First-principles data

* trigonal BaSrHgP2 (No. 156), on the lattice of BaSrHgAs2: DFT (PBEsol) theoretical band gap Eg 0.00 eV
* zinc-blende ZnS (F-43m), at 3 GPa: PET-MAD-S 1.6 (machine-learned potential) cell volume per atom 18.9 Å^3/atom; vs measured: ZnS (F-43m) at ambient pressure: volume 19.84 Å³/atom (diffraction)
* SnPtS4 (P2/m), on the lattice of TiPtS4: DFT-LDA theoretical band gap Eg 0.87 eV
* orthorhombic Ga5AlP3As3 (No. 25): PET-OMat-S (machine-learned potential) minimum optical phonon frequency ω_min at the Γ point (imaginary modes negative) 56.26 cm^-1
* orthorhombic FeCoB2 (No. 38): DFT (PBE) total magnetic moment per atom 0.20 μB/atom
* orthorhombic Pt3NiSi4 (No. 26), +1.5% biaxial strain in the (001) plane, other dimensions held: DFT (PBE) average DOS within approximately ±0.4 eV of the Fermi level 0.299 states/eV per atom, average in-plane stress (tensile positive) 5.231 GPa
* ferroelectric orthorhombic zirconium dioxide: MACE-MPA-0 (machine-learned potential) cell volume per atom 11.8 Å^3/atom; vs measured: volume 11.28 Å³/atom (diffraction)
* CdZn3O4 (P3m1): DFT (PBE) cell volume per atom 13.4 Å^3/atom
* monoclinic BiGaO3 (No. 12): SevenNet-l3i5 (machine-learned potential) G_Hill 18.74 GPa, E_VRH 53.05 GPa, Poisson's ratio from the Hill-averaged bulk and shear moduli 0.415, polycrystalline longitudinal elastic wave velocity vl 4.063 km s⁻¹, S-wave velocity of the polycrystalline material 1.545 km s⁻¹, ΘD (elastic) 217.4 K
* rhombohedral CoCu2Al (No. 160): PET-OMat-S (machine-learned potential) second-order elastic constant C44 52.24 GPa, Poisson's ratio from the Hill-averaged bulk and shear moduli 0.334, polycrystalline longitudinal elastic wave velocity vl 5.298 km s⁻¹, S-wave velocity of the polycrystalline material 2.646 km s⁻¹, ΘD (elastic) 383.3 K
* orthorhombic AlB2N3 (No. 36): DFT (r2SCAN) unit-cell parameter a 2.723 angstrom, b-axis length 14.61 angstrom, c-axis lattice parameter 4.362 angstrom, density 3.468 g/cm³, ⟨dNN⟩ 1.609 angstrom, distance from aluminum to the closest atom in its first coordination shell 1.813 angstrom
* trigonal Ge2VBiS5 (No. 156), at 6 GPa: rVV10 unit-cell parameter a 3.740 angstrom, c-axis lattice parameter 14.70 angstrom, density 5.274 g/cm³, ⟨dNN⟩ 2.576 angstrom, distance from germanium to the closest atom in its first coordination shell 2.613 angstrom, longest Ge bond length in the first coordination shell 2.716 angstrom